Comparing methods with experiment: band gap

NaAsS2 (P21/c): calculated: DFT-LDA 1.13 eV; GGA-PBEsol 1.27 eV; GGA-PBE 1.33 eV | expt.: 2.23 eV
spinel CuRh2S4 (Fd-3m): calculated: GGA-PBE 0.00 eV; GGA-PBEsol 0.00 eV; r²SCAN 0.00 eV | expt.: 0 eV (a metal, no gap)
LiLa3SnS7 (P63): calculated: DD-r²SCANH with spin-orbit coupling 3.46 eV; HSE 3.09 eV; r²SCAN 2.46 eV | expt.: 2.4 eV (hexagonal)
CsCl-type ZrOs: calculated: SCAN 0.00 eV; r²SCAN 0.00 eV; GGA-PBE 0.00 eV | expt.: 0 eV (a metal, no gap)
Ca2CuO2Cl2 (I4/mmm): calculated: DFT-LDA 0.00 eV; GGA-PBE 0.00 eV; r²SCAN 0.00 eV | expt.: 2.0 eV (single crystal, 77 K, scanning tunnelling spectroscopy); 2.04 eV (optical gap, charge-transfer peak in steady-state reflectivity at room temperature)
monoclinic AgO: calculated: GGA-PBEsol 0.00 eV; DFT-LDA 0.00 eV; mBJ 0.26 eV | expt.: 1.0 eV (lower end of a quoted experimental range)
BN (F-43m): calculated: r²SCAN+rVV10 4.95 eV; HSE 5.79 eV; dielectric-dependent hybrid r²SCAN 6.68 eV | expt.: 6.4 eV (zincblende, 300 K, indirect); 6.1 eV (zinc blende, indirect)
olivine-type BeAl2O4: calculated: GGA-PBEsol 6.26 eV; GGA-PBE 6.11 eV; r²SCAN 7.35 eV | expt.: 9.0 eV (approximate value)
pseudowollastonite-type SrGeO3 (C2/c): calculated: HSE 5.29 eV; G0W0 with spin-orbit coupling 6.43 eV; GW (G₀W₀@r²SCAN) 6.42 eV | expt.: 5.2 eV (optical transmission)
ruarsite (RuAsS) (P21/c): calculated: DFT-LDA 1.00 eV; r²SCAN 1.02 eV; GW (G₀W₀@r²SCAN) 1.33 eV | expt.: 1.2 eV (optical gap, arsenopyrite type, 298 K, approximate, diffuse reflectance)
C18H14N2O2S2 (P21/c): calculated: DFT-LDA 1.97 eV; HLE17 2.09 eV; r²SCAN 2.13 eV | expt.: 2.46 eV (optical gap, diffuse reflectance)
Ni3Ga (Pm-3m): calculated: r²SCAN 0.00 eV; DFT-LDA 0.00 eV; GGA-PBE 0.00 eV | expt.: 0 eV (Cu3Au type, a metal, no gap)
cubic ZnTe: calculated: mBJ 2.46 eV; DFT-LDA 1.29 eV; r²SCAN 1.79 eV | expt.: 2.26 eV (cubic, 300 K); 2.39 eV (2 K); 2.25 eV (cubic, 300 K)
Rh2O3 (R-3c): calculated: HSE 2.53 eV; GGA-PBEsol 0.58 eV; GGA-PBE 0.57 eV | expt.: 1.4 eV (I); 1.22 eV (optical gap, Rh2O3-I, corundum, indirect, weak transition near 830 nm, reflectance)
Y2Rh3Sn5 (Cmc21): calculated: GGA-PBE 0.00 eV; r²SCAN 0.00 eV; GGA-PBEsol 0.00 eV | expt.: 0 eV (metallic, no gap)
Lu5Ir4Ge10 (P4/mbm): calculated: r²SCAN 0.00 eV | expt.: 0 eV (tP38 (Co4Sc5Si10 type), a metal, no gap)